DFT results

[r²SCAN+rVV10] Li₂In₂SiSe₄ (No. 72): mean atomic volume = 24.8 Å^3/atom
[DFT (r2SCAN)] Rb₃ReN₃ (No. 12): mean atomic volume = 21.9 Å^3/atom
[DFT (r2SCAN)] Na₄WO₅ (No. 2): mean atomic volume = 11.9 Å^3/atom
[DFT (r2SCAN)] CaCoSi (No. 129): mean atomic volume = 18.2 Å^3/atom
[DFT (r2SCAN)] WFeP₂ (No. 194), nonmagnetic calculation: mean atomic volume = 13.1 Å^3/atom
[r²SCAN+rVV10] AuAlI₄Br₂ (No. 140): mean atomic volume = 32.4 Å^3/atom
[DFT (r2SCAN)] CsI₃ (No. 62): mean atomic volume = 50.0 Å^3/atom; vs experimental value: volume = 47.45 Å³/atom (diffraction)
[r²SCAN+rVV10] CrSiSe₃ (No. 149): mean atomic volume = 21.6 Å^3/atom
[DFT (r2SCAN)] Cu₂BeSiS₄ (No. 121): mean atomic volume = 16.6 Å^3/atom
[r²SCAN+rVV10] ScO (No. 225): mean atomic volume = 10.9 Å^3/atom
[DFT (r2SCAN)] Na₂TlYO₄ (No. 10): mean atomic volume = 13.6 Å^3/atom
[DFT-PBE] NbCrGe (No. 189): mean atomic volume = 14.8 Å^3/atom
[r²SCAN+rVV10] LiSnSe₂ (No. 141): mean atomic volume = 21.9 Å^3/atom
[DFT (r2SCAN)] Na₅NpO₆ (No. 12): mean atomic volume = 12.8 Å^3/atom; vs experimental value: volume = 13.07 Å³/atom (298 K, diffraction)
[DFT (r2SCAN)] CaMgGe₂N₄ (No. 82): mean atomic volume = 12.4 Å^3/atom
[hybrid DFT (HSE06)] layered hexagonal AlN: mean atomic volume = 9.7 Å^3/atom; vs experimental value: AlN (P63mc): volume = 10.43 Å³/atom (diffraction)
[hybrid DFT (HSE06)] RbCu₃Se₂ (No. 164): mean atomic volume = 29.0 Å^3/atom
[DFT (r2SCAN)] TaIr₅PtSn (No. 123): mean atomic volume = 15.3 Å^3/atom
[DFT (r2SCAN)] Li₂Ni₂Si (No. 141): mean atomic volume = 12.7 Å^3/atom
[DFT (r2SCAN)] Ba₂CuSi (No. 194): mean atomic volume = 37.3 Å^3/atom
[r²SCAN+rVV10] KNaTl₂Cl₆ (No. 146): mean atomic volume = 27.6 Å^3/atom
[DFT (r2SCAN)] Hf₂InB₂ (No. 187): mean atomic volume = 14.7 Å^3/atom
[DFT (r2SCAN)] Sc₂Ge₂O₇ (No. 92): mean atomic volume = 11.6 Å^3/atom
[DFT (r2SCAN)] MnBe₂ (No. 194): mean atomic volume = 9.3 Å^3/atom